Computed values

Sr2HfC4N8 in Pmna by PBEsol → formation enthalpy -0.73 eV per atom
Mg2NaRbF6 in I4mm by r²SCAN → formation enthalpy -3.49 eV per atom
CaIn4I4Br2 in P4/mnc by r2SCAN+rVV10 → formation enthalpy -0.97 eV per atom
Al2CuRe in Fm-3m by r²SCAN → formation enthalpy -0.11 eV per atom
Lu7Te in Cmcm by r2SCAN+rVV10 → formation enthalpy -0.34 eV per atom
FeRbSeS in Immm by r2SCAN+rVV10 → formation enthalpy -0.99 eV per atom
TiO2 (titanium dioxide) in Pmmn by r2SCAN+D4 → formation enthalpy -3.31 eV per atom [lab value: TiO2 (P42/mnm): formation enthalpy = -943.9 kJ/mol (298 K, CODATA review of thermochemical data)]
AuK3Po2 in R-3c by r2SCAN+rVV10 → formation enthalpy -0.83 eV per atom
SnLi in Pmma by r²SCAN → formation enthalpy -0.31 eV per atom [lab value: SnLi (ζ): formation enthalpy = -70.2 kJ/mol, or -0.364 eV/atom]
In3AsSe2S in Pmn21 by HSE06+D3 → formation enthalpy -0.53 eV per atom
Li6Zr2O7 in C2/c by r²SCAN → formation enthalpy -2.78 eV per atom
SnAgCa in Pnma by r²SCAN → formation enthalpy -0.54 eV per atom
RhScP in P6_3/mmc by r²SCAN → formation enthalpy -1.22 eV per atom
Cs2Ge2Br3Cl3 in P1 by r2SCAN+rVV10 → formation enthalpy -1.38 eV per atom
NiTe in R3m by r2SCAN+rVV10 → formation enthalpy -0.21 eV per atom [lab value: NiTe (NiAs type, P63/mmc): formation enthalpy = -8.52 kcal/mol (298 K)]
SnSbTe2Cl in R3m by r2SCAN+rVV10 → formation enthalpy -0.45 eV per atom